{"formula": "monoclinic ordered NiGe0.25Si0.75", "sg": "Pm, #6", "case": "+1.5% [100] uniaxial strain", "xc": "PBE", "lattice constant a [Å]": 5.329, "lattice constant b [Å]": 3.345, "lattice constant c [Å]": 5.687, "density [g/cm³]": 6.415, "mean distance to the nearest neighbour [Å]": 2.310, "shortest distance from Ge to its first shell of neighbours [Å]": 2.362}
{"formula": "rhombohedral ordered AlAs0.5Sb0.5", "sg": "R3m, #160", "xc": "PBEsol", "lattice constant a [Å]": 4.189, "lattice constant c [Å]": 20.57, "density [g/cm³]": 3.994, "mean distance to the nearest neighbour [Å]": 2.518}
{"formula": "orthorhombic ordered PtGe0.5Si0.5", "sg": "Pmn21, #31", "case": "-1.5% (010) biaxial strain", "xc": "PBE", "lattice constant a [Å]": 3.600, "lattice constant b [Å]": 5.907, "lattice constant c [Å]": 5.991, "density [g/cm³]": 12.80, "mean distance to the nearest neighbour [Å]": 2.488, "shortest distance from Ge to its first shell of neighbours [Å]": 2.537}
{"formula": "Z-phase NbCrN", "case": "-1% (001) biaxial strain", "xc": "PBE", "lattice constant a [Å]": 2.994, "lattice constant c [Å]": 7.409, "density [g/cm³]": 7.945, "mean distance to the nearest neighbour [Å]": 2.072, "shortest distance from N to its first shell of neighbours [Å]": 2.040, "longest distance from N to its first shell of neighbours [Å]": 2.338, "lab value": "unstrained NbCrN (P4/nmm): a = 3.037, c = 7.391 Å (diffraction)"}
{"formula": "La2TaNbO8", "sg": "P2", "case": "-0.5% uniaxial strain along [001]", "xc": "PBEsol", "lattice constant a [Å]": 5.298, "lattice constant b [Å]": 5.676, "lattice constant c [Å]": 5.429, "density [g/cm³]": 6.961, "mean distance to the nearest neighbour [Å]": 2.000, "shortest distance from Nb to its first shell of neighbours [Å]": 1.856}
{"formula": "ZnVCrO4", "sg": "Imma", "xc": "PBE+U", "lattice constant a [Å]": 6.026, "lattice constant b [Å]": 6.035, "lattice constant c [Å]": 8.515}
{"formula": "trigonal Pb5C3Ge2", "sg": "P3m1, #156", "case": "P = 4.5 GPa", "xc": "r2SCAN", "lattice constant a [Å]": 3.665, "lattice constant c [Å]": 18.79, "density [g/cm³]": 9.248, "mean distance to the nearest neighbour [Å]": 2.416, "shortest distance from C to its first shell of neighbours [Å]": 2.254, "longest distance from C to its first shell of neighbours [Å]": 2.266}
{"formula": "monoclinic GeSi2", "sg": "Cm, #8", "case": "+1% [010] uniaxial strain", "xc": "PBEsol", "lattice constant a [Å]": 20.17, "lattice constant b [Å]": 3.934, "lattice constant c [Å]": 6.721, "density [g/cm³]": 3.399, "mean distance to the nearest neighbour [Å]": 2.373, "shortest distance from Ge to its first shell of neighbours [Å]": 2.375}